Computed values

| formula | space group | system | experimental value | functional | remark | result |
|---|---|---|---|---|---|---|
| hexagonal MoV$_2$Te$_6$ | P$\bar{6}$m2 | - | - | r2SCAN+rVV10 | - | density ρ 6.611 g cm⁻³; mean NN distance 2.714 Å; cell parameter a 3.586 Å; unit-cell edge length c 21.73 Å; average nearest-neighbor distance at the 6-coordinate V site 2.706 Å |
| monoclinic C$_2$H$_8$ClN | C2/m | - | - | HSE06+D3 | - | density ρ 1.202 g cm⁻³; mean NN distance 1.159 Å; cell parameter a 10.23 Å; b lattice parameter 9.119 Å; unit-cell edge length c 5.277 Å; conventional-cell β 113.8 ° |
| monoclinic Sn$_3$SeTe$_2$ | C2/c | - | - | r2SCAN meta-GGA | - | density ρ 6.236 g cm⁻³; mean NN distance 3.059 Å; cell parameter a 7.633 Å; b lattice parameter 13.34 Å; unit-cell edge length c 7.667 Å; conventional-cell β 109.6 ° |
| hexagonal In$_2$Ta | P6$_2$22 | - | - | r2SCAN meta-GGA | - | density ρ 10.91 g cm⁻³; mean NN distance 2.888 Å; cell parameter a 5.427 Å; unit-cell edge length c 7.348 Å; average nearest-neighbor distance at the 10-coordinate In site 3.048 Å |
| tetragonal Cu$_4$KAs$_3$ | P4/mmm | - | - | r2SCAN meta-GGA | - | density ρ 5.701 g cm⁻³; mean NN distance 2.529 Å; cell parameter a 4.009 Å; unit-cell edge length c 9.388 Å; average nearest-neighbor distance at the 4-coordinate Cu site 2.429 Å |
| Cu2GaMnSe4 | Aem2 | - | - | DFT (PBEsol) | not the ground state | density ρ 5.501 g cm⁻³; mean NN distance 2.382 Å; cell parameter a 7.809 Å; b lattice parameter 7.821 Å; unit-cell edge length c 11.22 Å |
| monoclinic InGa$_3$N$_2$As$_2$ | Pm | - | - | r2SCAN meta-GGA | - | density ρ 6.026 g cm⁻³; mean NN distance 2.118 Å; cell parameter a 5.019 Å; b lattice parameter 3.620 Å; unit-cell edge length c 7.611 Å; conventional-cell β 90.73 ° |
| rhombohedral Ga$_2$Al$_5$N$_4$Bi$_3$ | R3m | - | - | r2SCAN meta-GGA | - | density ρ 6.367 g cm⁻³; mean NN distance 2.185 Å; cell parameter a 3.153 Å; unit-cell edge length c 86.99 Å; average nearest-neighbor distance at the 4-coordinate N site 1.923 Å |
| tetragonal Ag$_3$Ni$_4$Co | P4mm | - | - | DFT (PBEsol) | - | density ρ 10.03 g cm⁻³; mean NN distance 2.488 Å; cell parameter a 3.749 Å; unit-cell edge length c 7.271 Å; average nearest-neighbor distance at the 12-coordinate Ag site 2.711 Å |
| Ta5Mn4Ir | P4/mmm | - | - | r2SCAN meta-GGA | - | density ρ 15.06 g cm⁻³; mean NN distance 2.641 Å; cell parameter a 3.039 Å; average nearest-neighbor distance at the 8-coordinate Ir site 2.794 Å |
| stannite SnCoAg$_2$S$_4$ | - | - | - | r2SCAN meta-GGA | - | density ρ 4.826 g cm⁻³; mean NN distance 2.374 Å; cell parameter a 5.458 Å; unit-cell edge length c 12.05 Å; average nearest-neighbor distance at the 4-coordinate Co site 2.296 Å |
| orthorhombic BiCl$_3$ | Pmmn | - | BiCl3 (phase not stated): density = 4.75 g/cm³ (298 K) | HSE06+D3 | - | density ρ 4.344 g cm⁻³; mean NN distance 2.736 Å; cell parameter a 3.710 Å; b lattice parameter 6.999 Å; unit-cell edge length c 9.285 Å; average nearest-neighbor distance at the 6-coordinate Bi site 2.739 Å |
| cubic PtBaSi | P2$_1$3 | - | a = 6.624 Å (single crystal, 293 K, single-crystal X-ray diffraction) | r2SCAN meta-GGA | - | density ρ 8.045 g cm⁻³; mean NN distance 2.633 Å; cell parameter a 6.677 Å; average nearest-neighbor distance at the 3-coordinate Pt site 2.393 Å |
| Ca2LuPt7P3 | I-4m2 | - | - | r2SCAN meta-GGA | - | density ρ 12.62 g cm⁻³; mean NN distance 2.533 Å; cell parameter a 4.065 Å; unit-cell edge length c 27.28 Å; average nearest-neighbor distance at the 12-coordinate Lu site 2.896 Å |
| orthorhombic Ir$_5$Hf$_3$ | Pbam | - | - | r2SCAN meta-GGA | - | density ρ 18.98 g cm⁻³; mean NN distance 2.731 Å; cell parameter a 5.620 Å; b lattice parameter 11.15 Å; unit-cell edge length c 4.179 Å; avg. 1NN shell distance (Ir site) 2.876 Å |
| Na2K2ZnBi2 | R-3m | - | - | DFT (PBEsol) | - | density ρ 3.689 g cm⁻³; mean NN distance 3.049 Å; cell parameter a 5.666 Å; unit-cell edge length c 29.51 Å; average nearest-neighbor distance at the 6-coordinate Na site 3.522 Å |
| tetragonal Mo$_5$Ti$_4$Nb | P4/mmm | - | - | r2SCAN meta-GGA | - | density ρ 7.973 g cm⁻³; mean NN distance 2.739 Å; cell parameter a 3.177 Å; unit-cell edge length c 15.77 Å; average nearest-neighbor distance at the 8-coordinate Ti site 2.741 Å |
| tetragonal Sc$_2$Cu$_2$YTe$_2$O$_4$ | I4/mmm | - | - | r2SCAN+D3(BJ) | - | density ρ 5.814 g cm⁻³; mean NN distance 2.279 Å; cell parameter a 3.795 Å; unit-cell edge length c 24.80 Å; average nearest-neighbor distance at the 4-coordinate Sc site 2.045 Å |
| In2Al3BN6 | R3 | - | - | DFT (PBEsol) | - | density ρ 4.860 g cm⁻³; mean NN distance 1.778 Å; cell parameter a 5.439 Å; unit-cell edge length c 16.22 Å; average nearest-neighbor distance at the 4-coordinate In site 2.144 Å |
| trigonal Zr$_3$S$_2$Se$_2$Te$_2$ | P$\bar{3}$m1 | P$\bar{3}$m1 chemical order, 0% hetero-pairs | - | r2SCAN+D3(BJ) | - | density ρ 5.264 g cm⁻³; mean NN distance 2.680 Å |
| CsNiO2 | Cmcm | spins alternating (010) planes | - | r2SCAN meta-GGA | - | density ρ 4.255 g cm⁻³; mean NN distance 2.102 Å |
| monoclinic Mo$_2$HfSe$_4$Te$_2$ | Cm | - | - | r2SCAN+rVV10 | - | density ρ 7.340 g cm⁻³; mean NN distance 2.597 Å; cell parameter a 13.73 Å; b lattice parameter 3.446 Å; unit-cell edge length c 10.51 Å; conventional-cell β 121.0 ° |
| rhombohedral MnCl$_3$ | R$\bar{3}$ | - | - | r2SCAN+rVV10 | - | density ρ 2.961 g cm⁻³; mean NN distance 2.376 Å; cell parameter a 6.069 Å; unit-cell edge length c 17.01 Å; average nearest-neighbor distance at the 6-coordinate Mn site 2.377 Å |
| orthorhombic AlCuIr | Imma | - | - | DFT (PBEsol) | - | density ρ 11.22 g cm⁻³; mean NN distance 2.498 Å; cell parameter a 4.535 Å; b lattice parameter 5.427 Å; unit-cell edge length c 6.801 Å; average nearest-neighbor distance at the 6-coordinate Ir site 2.540 Å |
| rhombohedral GaIn$_7$P$_5$Sb$_3$ | R3m | - | - | r2SCAN meta-GGA | - | density ρ 5.100 g cm⁻³; mean NN distance 2.572 Å; cell parameter a 4.307 Å; unit-cell edge length c 84.75 Å; average nearest-neighbor distance at the 4-coordinate P site 2.587 Å |
| CaZn2Sn2 | I4/mmm | - | - | DFT (PBEsol) | - | density ρ 5.842 g cm⁻³; mean NN distance 2.844 Å; cell parameter a 4.519 Å; unit-cell edge length c 11.37 Å; average nearest-neighbor distance at the 4-coordinate Zn site 2.684 Å |
| hexagonal VMgN$_2$ | P6$_3$/mmc | - | - | r2SCAN meta-GGA | - | density ρ 4.710 g cm⁻³; mean NN distance 2.070 Å; cell parameter a 2.865 Å; unit-cell edge length c 10.24 Å; average nearest-neighbor distance at the 6-coordinate V site 2.048 Å |
| trigonal OsBaGeO$_6$ | P$\bar{3}$1m | - | - | r2SCAN meta-GGA | - | density ρ 6.154 g cm⁻³; mean NN distance 1.988 Å; cell parameter a 5.218 Å; unit-cell edge length c 11.36 Å |
| Ti2SnZrS8 | P3m1 | - | - | r2SCAN+rVV10 | - | density ρ 3.680 g cm⁻³; mean NN distance 2.498 Å; cell parameter a 3.551 Å; unit-cell edge length c 23.23 Å; average nearest-neighbor distance at the 6-coordinate Zr site 2.540 Å |
| tetragonal MoMnCa$_2$O$_6$ | I4/m | - | - | DFT (PBEsol) | doubtful | density ρ 4.979 g cm⁻³; mean NN distance 2.010 Å; cell parameter a 5.328 Å; unit-cell edge length c 7.686 Å; average nearest-neighbor distance at the 12-coordinate Ca site 2.694 Å |
| cubic HgI | F$\bar{4}$3m | under 0.5 GPa | HgI (tetragonal, I4/mmm) at ambient pressure: density = 7.7 g/cm³ (298 K) | r2SCAN+D3(BJ) | - | density ρ 6.066 g cm⁻³; mean NN distance 3.076 Å; minimum distance from Hg to any other atom 3.076 Å |
| C16H4Br4N4 | P-1 | - | - | HSE06+D3 | - | density ρ 2.385 g cm⁻³; mean NN distance 1.338 Å; cell parameter a 6.039 Å; b lattice parameter 6.091 Å; unit-cell edge length c 11.35 Å; avg. 1NN shell distance (Br site) 1.872 Å |